DFT results

silver tungsten selenide (Ag₂WSe₄) (I4̄2m) by vdW-DF-cx → magnetic moment per atom 0.0 μ_B/atom
calcium bismuth fluoride (Ca₂BiF) (P2₁/c) by r2SCAN+rVV10 → atomic volume 26 A^3/atom
KAsO3 (P-1) by DFT-HSE06 → computed smallest valence-to-conduction band separation at the same k-point 5.36 eV
manganese titanium sulfide (MnTi₂S₆) (P3̄1m), (0001)-oriented surface by DFT-r2SCAN → surface energy γ 0.0 J/m²
Sm2Cu2Cd (P4/mbm) by DFT-r2SCAN → E_form -0.3 eV/atom
Nb3SBr6Cl (P3m1) by a photodiode's simulation (drift-diffusion, with HSE06's gap and AMSET on r2SCAN's bands) → photodiode f_3dB 0.16 GHz, product of 3 dB bandwidth and QE 0.16 GHz, saturation photocurrent per unit area 5.3 A/cm², quantum efficiency η at λ = 355 nm 100 %
Ga₄SnSb₂Se (I4̄) by r2SCAN+rVV10 → density ρ 5.43 g/cc, ΔE vs. competing phases 58 meV/atom, cohesion energy 3.20 eV/atom
Ni3Sn-type Mn₃Sn by DFT-r2SCAN → largest site-resolved magnetic moment 3.90 μB, volume magnetization μ0M 0.00 T, magnitude of the spin polarisation of the Fermi-level density of states 0.00 %, energy of the lowest non-ferromagnetic order relative to the ferromagnetic state -37 meV per magnetic atom; vs experiment: ordered moment = 3 μB (hexagonal, AB-stacked breathing kagome, for Mn, neutron diffraction)
cadmium manganese tin oxide (CdMnSn₂O₆) (R3) by DFT-r2SCAN → magnetic moment per atom 0.0 μ_B/atom
W2C (Pbcn) by DFT-PBEsol → atomic volume 12 A^3/atom
Ho3Cu4Sn4 (Immm) by DFT-r2SCAN (remark: 4f moments left out) → magnetic moment per atom 0.0 μ_B/atom
Si₂BP (I4̄2d) by r2SCAN+rVV10 → bulk elastic modulus 127 GPa
LiMnP₂O₇ (P2₁) by r2SCAN+U → density ρ 3.03 g/cc, ΔE vs. competing phases -8 meV/atom
strontium indium phosphide (Sr₃InP₃) (Pnma) by DFT-HSE06 → largest eigenvalue of the κl tensor at room temperature (HSE06 + BTE) 2.95 W/m-K
cesium cadmium tin oxide (Cs₂CdSnO₄) (I4̄) by DFT-r2SCAN → bulk elastic modulus 46 GPa
bismuth tantalum oxide (BiTa₇O₁₉) (P6̄c2) by derived from HSE06, and from the Bethe-Salpeter equation (on r2SCAN's bands, from G0W0's gap), with any spin-orbit correction → E_opt (lowest bright exciton, with any SOC correction) 4.05 eV
YRu2SiC (Cmcm) by DFT-r2SCAN → shear modulus G 84 GPa, modulus of elasticity in tension 220 GPa
barium tantalum oxide (Ba₂Ta₂O₇) (Cmcm) by MPB, on r2SCAN+rVV10 with the gap of HSE06 → smallest centre-to-centre separation of a waveguide pair at λ = 450 nm 711 nm
Ag₂BeSiTe₄ (I4̄2m), temperature: 900, bands: hse06, carriers: holes, doping: 19 by AMSET without the carriers' screening of phonons (r2SCAN's bands fitted to HSE06's, with spin-orbit coupling) → AMSET-calculated hole mobility μh at 900 K 31 cm² V⁻¹ s⁻¹, μh (AMSET, 900 K, second-best axis) 34 cm² V⁻¹ s⁻¹, relative contribution of polar optical phonons to hole scattering in the pure crystal at 900 K 90 %, inverse hole lifetime due to polar phonons in the impurity-free crystal at 900 K 84.4 per ps, AMSET-calculated mobility at 900 K for a hole concentration of 10¹⁹ cm⁻³ 25 cm² V⁻¹ s⁻¹, σ (p = 10¹⁹ cm⁻³, 900 K, AMSET) 40 S/cm
lithium calcium silicate (Li₂CaSiO₄) (I4̄2m) by Boltzmann equation in r2SCAN → r2SCAN BTE coherent share of κ_lat at room temperature 5.00 %, ratio of largest to smallest principal lattice thermal conductivity at room temperature from the phonon Boltzmann equation at the r²SCAN level 1.51, r2SCAN BTE phonon thermal conductivity κph in the direction of poorest heat conduction at room temperature 5.86 W/m-K, average frequency-normalised phonon linewidth at room temperature (Boltzmann transport, r2SCAN) 1.70 %, directionally averaged lattice contribution to the thermal conductivity at room temperature (DFT, r2SCAN) 7.9 W/m-K
barium indium selenide (Ba₂In₂Se₅) (Pbca) by DFT-HSE06 → computed smallest valence-to-conduction band separation at the same k-point 2.35 eV, computed band gap including spin-orbit coupling 2.26 eV
BaCeN2 (P63/mmc) by DFT-r2SCAN → max. principal κL (300 K, BTE, r2SCAN) 3.14 W/m-K
intermetallic Pd₂Ag₂Zn (I4/mmm) by DFT-r2SCAN → atomic volume 15 A^3/atom
Sc₂NS (P6₃/mmc) by DFT-r2SCAN → E_form -2.1 eV/atom